Calculated properties

MACE-MPA-0 (machine-learned potential) gives rhombohedral NbTaC2 (R-3m, no. 166) a volume per atom of 11.3 Å³ per atom.
PET-OMAD-S (machine-learned potential) predicts that monoclinic CsBiN (C2/m, no. 12) has a volume per atom of 38.3 Å³ per atom.
rigid-ion Morse (force field) predicts that orthorhombic Ba2SrO3 (Immm, no. 71) (-3% uniaxial strain along [010]) has a volume per atom of 19.1 Å³ per atom.
SevenNet-l3i5 (machine-learned potential) gives Ti2VZn (Cmmm) (remark: doubtful: it relaxed to a cell whose proportions differ from the given one's by over 8%) a volume per atom of 15.4 Å³ per atom.
r2SCAN-L predicts that orthorhombic LuTaN2O (Ima2, no. 46) has a volume per atom of 12.2 Å³ per atom.
Experiment gives InPO4 (Cmcm) a volume of 11.75 Å³/atom (diffraction). vdW-DF2 gives cubic InPO4 (F-43m, no. 216) a volume per atom of 24.1 Å³ per atom.
r²SCAN gives rhombohedral Cs2K2ZnP2 (R-3m, no. 166) a volume per atom of 38.7 Å³ per atom.
PET-MAD-S 1.6 (machine-learned potential) gives tetragonal InAlN2 (P-4m2, no. 115) (at 1.5 GPa) a volume per atom of 12.7 Å³ per atom.